First-principles data

orthorhombic ordered Ga0.6Al0.4P0.6Sb0.4 (Imm2, orthorhombic), -3% biaxial strain in the (001) plane / r²SCAN+D3(BJ) / volume: 22.4 Å³ per atom
triclinic Na2AsPS4 (P1, triclinic), -1% uniaxial strain along [001] / PET-MAD-S 1.6 (machine-learned potential) / volume: 23.4 Å³ per atom
orthorhombic HfZrCoNi (Amm2, orthorhombic), +1% biaxial strain in the (001) plane / r²SCAN+rVV10 / volume: 15.9 Å³ per atom
glaserite-type K3ScV2O8 / DFT-r2SCAN / volume: 15.2 Å³ per atom; vs experiment: volume = 15.36 Å³/atom (293 K, diffraction)
tetragonal Zr4Ta3TiGe4 (I-42m, tetragonal) / PET-MAD-S 1.6 (machine-learned potential) / volume: 18.6 Å³ per atom
Au4Co3 (I4/mmm) / DFT-PBEsol / volume: 14.3 Å³ per atom
tetragonal BaMnGa2Ge (P4/mmm, tetragonal), -1.2% biaxial strain in the (100) plane / DFT-HSE06 / volume: 20.0 Å³ per atom
monoclinic CdZn2S3 (Cc, monoclinic) / PET-OMat-S (machine-learned potential) / volume: 22.0 Å³ per atom
Cu2CdGeTe2Se2 (C2) / optPBE-vdW / volume: 27.1 Å³ per atom
orthorhombic Ti2VZn (Cmmm, orthorhombic) / DFT-r2SCAN / volume: 15.3 Å³ per atom
tetragonal VAuGa2 (P4/mmm, tetragonal) / PET-OMat-S (machine-learned potential) / volume: 15.7 Å³ per atom
trigonal MgCd5S2Te4 (P3m1, trigonal) / PET-MAD-S 1.6 (machine-learned potential) / volume: 31.4 Å³ per atom
rhombohedral ordered Sc2Se0.5Te2.5 (R-3m, rhombohedral) / rVV10 / volume: 29.3 Å³ per atom
trigonal RuCu4Al3 (P3m1, trigonal) / OFR2 / volume: 13.1 Å³ per atom
rhombohedral BaPdCuGa (R3m, rhombohedral), +3% biaxial strain in the (0001) plane / TM / volume: 23.7 Å³ per atom
monoclinic Cu2SiS3 (Cc, monoclinic), +3.6% uniaxial strain along [001] / DFT-HSE06 / volume: 18.1 Å³ per atom
tetragonal AgIn2AsTe2 (I-4m2, tetragonal) / PET-MAD-S 1.6 (machine-learned potential) / volume: 32.0 Å³ per atom
tetragonal PtNiAl2 (I-4m2, tetragonal) / optB86b-vdW / volume: 13.4 Å³ per atom
CdGa2Se4 (P-42m) / TM / volume: 25.4 Å³ per atom; vs experiment: CdGa2Se4 (I-4): volume = 25.28 Å³/atom (diffraction)
rhombohedral Pb3CdSe4 (R-3m, rhombohedral) / DFT-r2SCAN / volume: 27.7 Å³ per atom
tetragonal ordered Cd0.5Hg0.5Te (P-4m2, tetragonal), 2 + 2 superlattice / PET-MAD-S 1.6 (machine-learned potential) / volume: 35.4 Å³ per atom
Mn3Ni (Pm-3m) / DFT-PBEsol (remark: doubtful) / volume: 10.3 Å³ per atom
rhombohedral K3TaSeTe3 (R3m, rhombohedral), +1.6% uniaxial strain along [1-100] / DFT-PBEsol / volume: 36.1 Å³ per atom
tetragonal AlP (P42/mnm, tetragonal) / r²SCAN+D3(BJ) / volume: 21.2 Å³ per atom
tetragonal Ca3Zn2Ga (P4/mmm, tetragonal), -0.5% biaxial strain in the (100) plane / DFT-r2SCAN / volume: 24.2 Å³ per atom
Na2ZrO3 (Cmmm) / DFT-HSE06 / volume: 12.9 Å³ per atom
tetragonal CGe13 (I-4m2, tetragonal) / PET-OMat-S (machine-learned potential) / volume: 22.0 Å³ per atom
cubic CsRbKIrBr6 (F-43m, cubic) / DFT-PBEsol / volume: 33.6 Å³ per atom
WMo8 (I4/mmm), +1.2% biaxial strain in the (100) plane / PET-MAD-S 1.6 (machine-learned potential) / volume: 16.1 Å³ per atom
orthorhombic ordered Mg0.8Zn0.2O (Immm, orthorhombic), -3% biaxial strain in the (010) plane / PET-OMat-S (machine-learned potential) / volume: 9.4 Å³ per atom
trigonal HfSnS2Se2 (P-3m1, trigonal) / rVV10 (remark: doubtful: it relaxed to a cell whose proportions differ from the given one's by over 8%) / volume: 24.6 Å³ per atom
orthorhombic K2PbO3 (Cmc21, orthorhombic) / PET-OMat-S (machine-learned potential) / volume: 19.5 Å³ per atom; vs experiment: K2PbO3 (P63/mcm): volume = 15.87 Å³/atom (diffraction)